Computed values

pyrochlore samarium stannate (start: r²SCAN) was studied in GW (G0W0 from r2SCAN) (remark: 4f levels left out), where its theoretical band-gap energy equals 5.1 eV. Within r2SCAN+rVV10, FeTa<sub>2</sub>S<sub>6</sub> (0001) [P-31m] is found to have a WF of 5.7 eV. Na<sub>2</sub>Ni<sub>3</sub>O<sub>5</sub> [P-1] was studied in r2SCAN+U, where its modulus of elasticity in shear equals 80 GPa and its Young's modulus equals 199 GPa. Within HSE06, SrMgF4 [Cmc21] is found to have a theoretical band-gap energy of 9.2 eV. Within r2SCAN+rVV10, Sr<sub>2</sub>Mg<sub>17</sub> [R-3m] is found to have a mean atomic volume of 26 Å3/atom. In the lab, Sr2Mg17 (P63/mmc) shows a volume of 26.19 Å³/atom (diffraction). BiIn<sub>2</sub>Te<sub>3</sub> (010) [Immm] was studied in r2SCAN+rVV10, where its surface formation energy equals 0.3 J/m^2. The (0001) surface of BiMgO3 [R3] was studied in r²SCAN, where its surface formation energy equals 0.6 J/m^2. CdBe<sub>4</sub>Te<sub>5</sub> [I-4m2] was studied in HSE06 with spin-orbit coupling where it matters, at 300 K, where its hole density-of-states effective mass (HSE06) equals 0.39 m0. Within r²SCAN, La2Ni4GaSi3 [P4mm] is found to have a bulk elastic modulus of 114 GPa. The neutral point defect V<sub>O</sub> in PbTi<sub>2</sub>O<sub>6</sub> [C2/m] was studied in r2SCAN+rVV10, where its change in net spin moment caused by a single vacancy equals 0.00 μ_B. La<sub>2</sub>Ni<sub>2</sub>Ag (010) [Cmmm] (ISPIN = 1) was studied in r2SCAN+rVV10, where its surface formation energy equals 1.0 J/m^2. Within r²SCAN, the neutral point defect V<sub>Al</sub> in ScAl<sub>3</sub>N<sub>4</sub> [Cm] is found to have a change in net spin moment caused by a single vacancy of 3 μ_B. Li<sub>5</sub>GeAs<sub>3</sub> [C2/c] was studied in r2SCAN+rVV10, where its degree of elongation of the equilibrium particle shape equals 1.15, its flatness of the equilibrium crystal habit equals 1.06, its relative area of the most exposed facet family in the Wulff construction equals 54 %, its average surface energy γ<sub>avg</sub> of the Wulff particle equals 0.432 J/m^2, its ΔE<sub>f</sub> (5 nm particle) equals -0.528 eV/atom and its particle sphericity from the Wulff construction equals 0.85. SrCu3Se3 [R-3] was studied in r²SCAN, where its ρ<sub>calc</sub> equals 5.64 g cm⁻³, its decomposition energy (negative if stable) equals 54 meV per atom, its cohesive energy of the solid equals 3.77 eV/atom and its N(E<sub>F</sub>) equals 0.57 per eV per atom. Within r2SCAN+rVV10, ilmenite-type TiSnO<sub>3</sub> is found to have a ΔH<sub>f</sub> of -2.6 eV/atom. Within r²SCAN, TiCuSn [P6<sub>3</sub>mc] is found to have a mean atomic volume of 17 Å3/atom. Within r²SCAN, Sr<sub>7</sub>Pa<sub>4</sub>TiF<sub>44</sub> [P1] is found to have a mean atomic volume of 16 Å3/atom. Within r2SCAN+rVV10, BaZn(CN<sub>2</sub>)<sub>2</sub> [Pbca] is found to have a ρ<sub>calc</sub> of 3.93 g cm⁻³, a decomposition energy (negative if stable) of -35 meV per atom and a cohesive energy of the solid of 5.43 eV/atom. Within r²SCAN, the (0001) surface of HoCuAl [P-62m] is found to have a surface formation energy of 1.6 J/m^2. hexagonal NiCo4Ho [P-6m2] was studied in r²SCAN, where its ΔH<sub>f</sub> equals -0.1 eV/atom. Within r2SCAN+rVV10, the point defect B<sub>i</sub> in Cd<sub>3</sub>Se<sub>2</sub>S [Cc] is found to have an effective volume of one added boron atom of 22.8 Å^3 and a M<sub>tot</sub>(host cell + one B atom) − M<sub>tot</sub>(host cell) of 0.00 μ_B. SrMn<sub>3</sub>(PO<sub>4</sub>)<sub>3</sub> (010) [Imma] was studied in r2SCAN+U, where its adsorption energy for H<sub>2</sub>O bound to a cationic metal or metalloid centre equals -0.98 eV, its adsorption energy for CO bound to a cationic metal or metalloid centre equals -0.28 eV and its cation-site adsorption energy of CO relative to that of H<sub>2</sub>O equals 0.70 eV. Sr3Au3Al2 [Cmcm] was studied in r²SCAN, where its net spin moment equals 0.0 μB/atom. Within QSGW, AlSb (aluminum antimonide) [F-43m] is found to have a theoretical band-gap energy of 2.2 eV. Measurements on it find a band gap of 1.65 eV (zincblende). Within PBEsol, Cu2Sb [P4/nmm] is found to have a theoretical band-gap energy of 0.0 eV. Experiment gives it a band gap of 0 eV (a metal, no gap). KBaIr [P4/nmm] was studied in r²SCAN (remark: the magnetic order is undecided), where its net spin moment equals 0.2 μB/atom. CuMnCl3 [R-3] was studied in PBEsol, where its max. atomic moment equals 4.27 μ_B, its magnetisation μ<sub>0M</sub> equals 0.00 T and its energy by which FM order is favored over the best competing order equals -17 meV per magnetic atom. IrO2 [P42/mnm] was studied in PBEsol, where its net spin moment equals 0.0 μB/atom. TlPd<sub>2</sub>Se<sub>3</sub> [P-3m1] was studied in PBEsol, where its mean atomic volume equals 22 Å3/atom. Within r²SCAN, Ga<sub>3</sub>AlN<sub>4</sub> [Pm] is found to have a ρ<sub>calc</sub> of 5.45 g cm⁻³, a decomposition energy (negative if stable) of 4 meV per atom and a cohesive energy of the solid of 4.80 eV/atom. Within PBEsol against the same mixture relaxed again, ZrSi2-type hafnium disilicide (compare: mixture) is found to have a ΔE vs. competing-phase mixture (PBEsol) of -63 meV per atom. Within r²SCAN, Mg<sub>2</sub>Rh<sub>3</sub>Si [Cmmm] is found to have a ρ<sub>calc</sub> of 7.74 g cm⁻³, a decomposition energy (negative if stable) of 6 meV per atom, a cohesive energy of the solid of 4.83 eV/atom and a N(E<sub>F</sub>) of 0.22 per eV per atom.